crystal; symmetry; system; method; result; experiment
AuCu3Zn4; P4/mmm; -; r2SCAN; "lattice constant a 3.892 Å; lattice constant c 7.017 Å"; -
Tl₃Cu₃Ta₂S₈; P1; substitutional Cd on the Cu site (site 2 of 2), substituted fraction x = 1/6; r2SCAN; "lattice constant a 5.648 Å; lattice constant b 7.443 Å; lattice constant c 10.23 Å; mean distance from the doped site to its 4 nearest neighbours 2.687 Å; change in volume per atom 2.565 %"; -
CdZn4SeTe4; Cm; Ag substituting for Cd, 1 in 5; r2SCAN; "lattice constant a 7.484 Å; lattice constant b 21.50 Å; lattice constant c 4.319 Å; mean distance from the doped site to its 4 nearest neighbours 2.702 Å; change in volume per atom -0.493 %"; -
tetragonal palladium monosulfide; -; substitutional Sb on the S site, substituted fraction x = 1/16; r2SCAN; "lattice constant a 6.511 Å; lattice constant c 6.710 Å; mean distance from the doped site to its 4 nearest neighbours 2.551 Å; change in volume per atom 2.237 %"; -
MgAu₇Al₂; Fmmm; substitutional Li on the Au site (11-fold site), substituted fraction x = 1/21; PBEsol; "lattice constant a 6.039 Å; lattice constant b 6.006 Å; lattice constant c 19.38 Å; mean distance from the doped site to its 11 nearest neighbours 2.860 Å; change in volume per atom -0.194 %"; -
Ba2Mg4GaSn3; C222; Al substituting for Mg (site 2 of 3), 1 in 12; r2SCAN; "lattice constant a 6.805 Å; lattice constant b 6.868 Å; lattice constant c 12.08 Å; mean distance from the doped site to its 4 nearest neighbours 2.849 Å; change in volume per atom -0.990 %"; -
YbCr2Si2; I4/mmm; -; PBEsol; "lattice constant a 3.715 Å; lattice constant c 10.83 Å; density 7.407 g/cm³; mean distance to the nearest neighbour 2.487 Å; shortest distance between two atoms 2.386 Å"; -
RuGa₂; Fddd; -; r2SCAN; "lattice constant a 4.727 Å; lattice constant b 8.187 Å; lattice constant c 8.681 Å; density 9.511 g/cm³; mean distance to the nearest neighbour 2.558 Å; shortest distance between two atoms 2.558 Å"; a = 8.19, c = 8.712 Å (orthorhombic TiSi2 type, ceramic, powder XRD, on the paper's own axes)
Pb₃TiO₅; P2₁; -; HSE06; "lattice constant a 5.548 Å; lattice constant b 10.71 Å; lattice constant c 5.716 Å; β of the conventional cell 94.11 °"; -
tetragonal strontium hafnium oxide; I4/mcm; -; HSE06; "lattice constant a 5.746 Å; lattice constant c 8.288 Å"; -
Nb2C; P-3m1; Au substituting for Nb, 1 in 18; r2SCAN; "lattice constant a 3.134 Å; lattice constant c 4.975 Å; mean distance from the doped site to its 3 nearest neighbours 2.455 Å; change in volume per atom -0.012 %"; -
In3GaAs4; P3m1; Ge substituting for Ga, 1 in 4; r2SCAN; "lattice constant a 4.257 Å; lattice constant c 13.91 Å; mean distance from the doped site to its 4 nearest neighbours 2.574 Å; change in volume per atom 0.707 %"; -
TaMo₃S₇Te; P3m1; substitutional As on the S site (site 1 of 7), substituted fraction x = 1/28; r²SCAN+D3(BJ); "lattice constant a 3.254 Å; lattice constant c 24.96 Å; mean distance from the doped site to its 3 nearest neighbours 2.580 Å; change in volume per atom 0.384 %"; -
CdHgZn₂Te₄; P4̄m2; substitutional Ga on the Hg site, substituted fraction x = 1/4; r2SCAN; "lattice constant a 4.471 Å; lattice constant c 12.74 Å; mean distance from the doped site to its 4 nearest neighbours 2.769 Å; change in volume per atom 0.035 %"; -
Fe₃Co₃Ni₄; P3m1; substitutional Ru on the Fe site (site 3 of 3), doped with 16.7% ruthenium; PBEsol; "lattice constant a 2.483 Å; lattice constant c 20.20 Å; mean distance from the doped site to its 12 nearest neighbours 2.517 Å; change in volume per atom 1.829 %"; -
Fe₃Al₂Si₃; P1̄; substitutional Li on the Al site (15-fold site), substituted fraction x = 1/8; r2SCAN; "lattice constant a 4.552 Å; lattice constant b 6.269 Å; lattice constant c 7.420 Å; mean distance from the doped site to its 15 nearest neighbours 2.763 Å; change in volume per atom 0.159 %"; -